Calculated properties

| compound | space group | system | measured | method | remark | result |
|---|---|---|---|---|---|---|
| CaNbSi$_{2}$O$_{7}$ | C2, no. 5 | neutral Si vacancy defect (v$_{\mathrm{Si}}$), 33-atom supercell, referenced to the pure elements | - | r2SCAN+D3(BJ)-ATM | doubtful: it includes the strain energy of another functional's geometry | formation enthalpy 4.23 eV |
| MgAg2Ga5 | Pbam | neutral Mg vacancy, 32-atom cell | - | DFT (PBEsol) | - | density of electronic states g(E) within roughly 0.4 eV on either side of the Fermi level 0.356 states/eV per atom |
| FrCoF$_{3}$ | P6$_{3}$/mmc, no. 194 | - | - | DFT (PBEsol) | - | density of electronic states g(E) within roughly 0.4 eV on either side of the Fermi level 0.623 states/eV per atom; spin polarization P close to the Fermi level -99.99 %; largest on-site spin moment 2.585 Bohr magnetons |
| VPd(001) | P4/nmm, no. 129 | slab thickness = 5.9 Å | - | DFT-LDA | - | workfunction 5.00 eV |
| Ca$_{2}$Mg$_{2}$Cu(11$\bar{2}$0) | R$\bar{3}$m, no. 166 | slab thickness = 10.4 Å | - | hybrid DFT (HSE06) | - | calculated band gap 0.00 eV |
| cubic MgZrF$_{6}$ | - | Nb dopant on a Zr site (Nb$_{\mathrm{Zr}}$), 1 of 4 replaced | - | hybrid DFT (HSE06) | - | calculated widest DOS gap near the Fermi level E$_{F}$ 5.436 eV; calculated HOMO-LUMO gap 2.262 eV; total magnetic moment per cell 1 Bohr magnetons; largest on-site spin moment 0.817 Bohr magnetons |
| CaPt2B2C | I4/mmm | neutral B vacancy, 30-atom cell, from the pure elements | - | optB88-vdW | doubtful: it includes the strain energy of another functional's geometry | formation enthalpy 2.82 eV |
| Ti$_{6}$TaSiC$_{4}$ | P$\bar{6}$m2, no. 187 | - | - | hybrid DFT (HSE06) | - | density of electronic states g(E) within roughly 0.4 eV on either side of the Fermi level 0.368 states/eV per atom |
| Au6In3Sb2 | P21/c | - | - | DFT (r2SCAN) | - | atomic volume 22.3 Å³ per atom |
| NbNi2Sn | Fm-3m | - | - | DFT-LDA | - | density of electronic states g(E) within roughly 0.2 eV on either side of the Fermi level 0.606 states/eV per atom; mean Fermi speed 3.869 10⁵ m/s |
| Hf$_{4}$InGeN$_{2}$ | P$\bar{6}$m2, no. 187 | neutral In vacancy defect (v$_{\mathrm{In}}$), 32-atom host supercell | - | vdW-DF3-opt2 | - | density of electronic states g(E) within roughly 0.4 eV on either side of the Fermi level 0.439 states/eV per atom |
| CaY2Te3 | Immm | - | - | PET-MAD-S 1.6 (machine-learned potential) | - | bulk modulus 51 GPa |
| RhPtPd2Ga2 | - | (110) film, about 7 Å thick (on the ordered crystal's own axes), with Al for the outermost Ga | - | hybrid DFT (HSE06) | - | calculated band gap 0.00 eV |
| shandite-type Pd$_{3}$Pb$_{2}$Se$_{2}$ | - | - | a = 5.893, c = 14.621 Å (diffraction) | DFT (r2SCAN) | - | lattice parameter a 6.000 Å; c 14.63 Å |
| lithium niobate-type ZnGeO$_{3}$ | - | Ni dopant on a Zn site (Ni$_{\mathrm{Zn}}$), 1 of 8 replaced | - | PBEsol+DMFT | - | largest long-lived d-shell local moment in the paramagnetic state 1.878 Bohr magnetons; instantaneous d-shell moment (maximum over sites) 1.912 Bohr magnetons |
| VP$_{4}$ | - | (001)-oriented film, ~8 Å thick | - | DFT (r2SCAN) | - | density of electronic states g(E) within roughly 0.2 eV on either side of the Fermi level 0.542 states/eV per atom |
| BaCdOS | - | (11-20) film, about 8 Å thick (on the ordered crystal's own axes), with Ca for the outermost Ba | - | DFT (r2SCAN) | - | valence band maximum below the vacuum level 5.60 eV |
| Ta$_{3}$Nb$_{5}$(110) | P4/mmm, no. 123 | slab thickness = 11.6 Å | - | r2SCAN+D3(BJ)-ATM | - | workfunction 4.65 eV |
| CuMn$_{2}$Se$_{4}$ | Fd$\bar{3}$m, no. 227 | neutral antisite Se on the Cu sublattice (Se$_{\mathrm{Cu}}$), 28-atom host supercell | - | DFT (PBEsol) | - | density of electronic states g(E) within roughly 0.4 eV on either side of the Fermi level 0.633 states/eV per atom; spin polarization P close to the Fermi level -39.75 %; total magnetic moment per cell 19.65 Bohr magnetons; largest on-site spin moment 2.572 Bohr magnetons |
| Hf$_{2}$Ru$_{6}$C | Fm$\bar{3}$m, no. 225 | neutral Ru vacancy defect (v$_{\mathrm{Ru}}$), 36-atom host supercell | - | TM | - | density of electronic states g(E) within roughly 0.4 eV on either side of the Fermi level 0.938 states/eV per atom |
| Th$_{2}$S$_{2}$SeH$_{2}$ | R$\bar{3}$m, no. 166 | ultrathin sheet, 1L | - | HSEsol | - | valence band maximum below the vacuum level 7.87 eV |
| Rb$_{2}$LaBiS$_{4}$ | P2/m, no. 10 | neutral antisite Bi on the La sublattice (Bi$_{\mathrm{La}}$), 32-atom supercell, referenced to the pure elements | - | DFT-LDA | doubtful: it includes the strain energy of another functional's geometry | formation enthalpy 4.51 eV |
| La$_{2}$BiO$_{2}$ | I4/mmm, no. 139 | Mo dopant on a Bi site (Mo$_{\mathrm{Bi}}$), 1 of 5 replaced | - | DFT (PBEsol) | - | density of electronic states g(E) within roughly 0.4 eV on either side of the Fermi level 0.220 states/eV per atom; spin polarization P close to the Fermi level -24.16 %; total magnetic moment per cell 3.885 Bohr magnetons; largest on-site spin moment 3.333 Bohr magnetons |
| Ga$_{2}$AlNAs$_{2}$ | P3m1, no. 156 | C dopant on a N site (C$_{\mathrm{N}}$) (next to 1 Al), with 25% carbon | - | r2SCAN-L | - | density of electronic states g(E) within roughly 0.4 eV on either side of the Fermi level 0.173 states/eV per atom |
| Hf3Ti2Ge3 | P63/mcm | Bi substituting for Ge, 1 in 12 | - | GAM | - | density of electronic states g(E) within roughly 0.4 eV on either side of the Fermi level 0.615 states/eV per atom |
| NbRhNi(100) | Amm2, no. 38 | slab thickness = 13.5 Å | - | MS0 | doubtful: it includes the strain energy of another functional's geometry | specific surface energy 2.54 J m-2 |
| BaRh2Sb | R-3m | (11-20) surface, 6.7 Å film | - | r2SCAN+rVV10+SOC | - | density of electronic states g(E) within roughly 0.2 eV on either side of the Fermi level 0.488 states/eV per atom |
| Cu$_{2}$Cr$_{3}$AsS$_{8}$ | R$\bar{3}$m, no. 166 | neutral H interstitial defect (H$_{\mathrm{i}}$), 28-atom supercell, referenced to the pure elements | - | DFT-LDA | doubtful: it includes the strain energy of another functional's geometry | formation enthalpy 0.08 eV |
| In$_{4}$PAs$_{3}$(100) | Pmn2$_{1}$, no. 31 | slab thickness = 4.3 Å | - | PBEsol+D3 | - | CBM depth below vacuum 3.65 eV |
| CsAgZrF$_{6}$ | P312, no. 149 | neutral native F interstitial (F$_{\mathrm{i}}$), 27-atom host supercell | - | DFT (PBEsol) | - | total magnetic moment per cell 1 Bohr magnetons; largest on-site spin moment 0.456 Bohr magnetons |
| Ta$_{5}$W$_{4}$Zn | - | (101)-oriented film, t$_{film}$ ≈ 13 Å, surface ∥ parent {510}_cubic | - | DFT (r2SCAN) | - | calculated band gap 0.00 eV |
| Ru$_{2}$PtAl$_{3}$ | Cmmm, no. 65 | neutral N interstitial defect (N$_{\mathrm{i}}$), 24-atom supercell, referenced to the pure elements | - | DFT (r2SCAN) | - | formation enthalpy 1.69 eV |